Calculated properties

Task: estimate the PBEsol result for the (110) surface of tetragonal RuCoPtNi [No. 99] (3.7 Å slab) (remark: doubtful).
Answer: net magnetization 0.39 μB per atom

Task: estimate the PBE+U result for the (11-20) surface of CoAlO3 [R-3] (9.6 Å film).
Answer: electron affinity χ 5.57 eV

Task: estimate the PBEsol result for a (001) slab of Ir (thickness t ≈ 10 Å).
Answer: electron work function 5.70 eV

Task: estimate the PBEsol result for a free-standing 2D crystal of BiInSe3.
Answer: lattice parameter along the a axis 4.029 angstrom and geometric thickness (center to center of the outermost atoms) 6.644 angstrom

Q: What does PBE give for the (110) surface of tetragonal Li2ClF [No. 123] (9.5 Å slab) (remark: doubtful: the cells may differ in a second way, such as a distortion that only some of them made, so their differences needn't come from the stated change)?
A: The mean nearest-neighbor separation is 2.092 angstrom, the film thickness (nucleus to nucleus) is 8.341 angstrom and the minimum atomic pair distance r_min is 1.810 angstrom.

Measurements on HfTiO4 (orthorhombic, Pbcn) find an optical gap of 3.42 eV (film, annealed, indirect allowed transition, XPS Hf:Ti 0.38:0.62, optical absorption).
Task: estimate the LDA result for the (001) surface of HfTiO4 [P21] (10.1 Å film).
Answer: calculated energy gap 2.56 eV

Q: What does PBEsol give for a neutral Pt antisite on the Ge site in monoclinic ordered Pt2Ge0.5Si0.5 [No. 12] (24 atoms per supercell, pure elements as reference)?
A: The defect formation enthalpy ΔHf is 2.66 eV.

Q: What does PBE give for the (11-20) surface of Ti3NbAl2C2 [P3m1] (4.6 Å film)?
A: The density of states within about 0.2 eV of the Fermi energy is 0.786 states/eV per atom.

Q: What does HSE06@PBE give for a neutral Ga-on-Al antisite (site 2 of 2) in Ga2Al3P3As2 [Imm2] (30-atom cell)?
A: The calculated largest energy gap near the Fermi level is 2.185 eV and the calculated HOMO-LUMO energy gap ΔEHL is 2.185 eV.

Q: What does PBE give for a neutral vacant Si site (site 7 of 8) in monoclinic ordered Hf0.125Ti0.875Si [No. 6] (32 atoms per supercell, pure elements as reference) (remark: doubtful: it includes the strain energy of another functional's geometry)?
A: The defect formation enthalpy ΔHf is 2.60 eV.

Task: estimate the revPBE result for neutral H in an interstitial position in anti-rutile Ti2N (periodic cell with 24 atoms).
Answer: density of states within about 0.4 eV of the Fermi energy 0.493 states/eV per atom

In the lab, SnSe (orthorhombic (GeS-type, Pnma)) shows an electron affinity of 4.03 eV ((100) face, photoemission plus optical absorption).
Q: What does rev-vdW-DF2 give for a free-standing 2D crystal of α-SnSe [No. 62] (1 layer thick) (remark: doubtful: the k-points may have missed a band edge, or a crossing of bands)?
A: The electron affinity χ is 3.50 eV.

Task: estimate the LDA+U result for a neutral F interstitial in Cu2O [Pn-3m] (24-atom cell).
Answer: calculated HOMO-LUMO energy gap ΔEHL 0.000 eV

Task: estimate the rev-vdW-DF2 result for monoclinic SnPtSe4 [No. 12].
Answer: mean interlayer d-spacing 5.676 angstrom

Q: What does PBEsol give for C incorporated on the Si sublattice (next to 2 Ni, 4 Pd and 4 Si) in orthorhombic PdNiSi2 [No. 25] (12.5% C-doped)?
A: The density of states within about 0.4 eV of the Fermi energy is 0.315 states/eV per atom.

Task: estimate the r2SCAN result for the (110) surface of tetragonal TaP [No. 109] (7.0 Å slab) (remark: doubtful: it includes the strain energy of another functional's geometry).
Answer: specific surface energy 2.40 J/m²

Task: estimate the PBE+D3(BJ) result for a free-standing 2D crystal of trigonal Ti2S2Se [No. 164] (N = 2 layers) (remark: doubtful).
Answer: density of states within about 0.2 eV of the Fermi energy 0.677 states/eV per atom

Task: estimate the PBEsol result for a (001) slab of ordered Sn0.5Ge0.5O2 (~8 Å thick ({101} of the parent tetragonal lattice), outermost O replaced by S).
Answer: mean nearest-neighbor separation 1.995 angstrom, geometric thickness (center to center of the outermost atoms) 7.983 angstrom and nearest-neighbor distance between a substituted site and the rest of the film 2.237 angstrom

Q: What does vdW-DF-C09 give for the (110) surface of tetragonal CoAgAl2 [No. 123] (4.0 Å slab) (remark: doubtful: it includes the strain energy of another functional's geometry)?
A: The specific surface energy is 1.91 J/m².

Task: estimate the AM05 result for neutral O in an interstitial position in tetragonal LaPd2Sb2 [No. 129] (30 atoms per supercell, pure elements as reference) (remark: doubtful: it includes the strain energy of another functional's geometry).
Answer: defect formation enthalpy ΔHf -1.75 eV

Task: estimate the PBEsol result for a neutral Si vacancy (next to 1 C) in Si3C [R-3m] (32-atom cell, Si-rich).
Answer: defect formation enthalpy ΔHf -0.61 eV

Q: What does rVV10 give for a neutral Mo vacancy in MoWTe4 [P-1] (24-atom cell, from the pure elements) (remark: doubtful)?
A: The defect formation enthalpy ΔHf is 2.66 eV.

Task: estimate the r2SCAN result for the (100) surface of tetragonal ordered AlP0.4As0.6 [No. 119] (7.9 Å slab).
Answer: specific surface energy 0.91 J/m²

Task: estimate the PBE result for Se incorporated on the Cl sublattice in antiperovskite Na3OCl (1 in every 8 substituted) (remark: doubtful: it includes the strain energy of another functional's geometry).
Answer: energy of substitution 2.41 eV

Task: estimate the PET-MAD-S 1.6 (machine-learned potential) result for monoclinic TiPtSe2Te2 [No. 6] (remark: doubtful: it includes the strain energy of another functional's geometry).
Answer: heat of formation -0.70 eV per atom

Task: estimate the PBEsol result for a neutral Cd vacancy in CaCd2Sb2 [P-3m1] (30-atom cell).
Answer: calculated HOMO-LUMO energy gap ΔEHL 0.000 eV

Task: estimate the PBEsol result for Al incorporated on the Zn sublattice (site 2 of 5) in monoclinic ZnS [No. 8] (1 in every 15 substituted).
Answer: lattice parameter along the a axis 6.599 angstrom, lattice parameter b 3.807 angstrom, cell length c 15.68 angstrom, avg. dopant–NN distance (4 neighbors) 2.288 angstrom and volume change per atom 1.123 %

Experimentally, Cr (Im-3m) has a mean surface energy of 2.3 J/m² (at the melting point).
Q: What does PET-OMat-S (machine-learned potential) give for the (111) surface of bcc Cr (7.3 Å slab)?
A: The specific surface energy is 3.59 J/m².

Q: What does PBE give for the (11-20) surface of trigonal SnSi5 [No. 156] (7.9 Å thick hydrogen-passivated film)?
A: The ionization potential is 4.70 eV.

Q: What does PBEsol give for Sb incorporated on the Ti sublattice in cubic RbKTiCl6 [No. 216] (1 in every 4 substituted)?
A: The calculated largest energy gap near the Fermi level is 1.318 eV and the calculated HOMO-LUMO energy gap ΔEHL is 0.151 eV.

Experiment gives SnO2 (P42/mnm) an ionisation energy of 7.9 eV (valence band maximum relative to vacuum).
Task: estimate the LAK result for the (001) surface of anatase-type SnO2 [I41/amd] (5.2 Å film).
Answer: ionization potential 6.62 eV

Task: estimate the PBEsol result for Mg12Zn4Te15I [R3m] (remark: doubtful).
Answer: highest spin moment of any atom 0.001 Bohr magnetons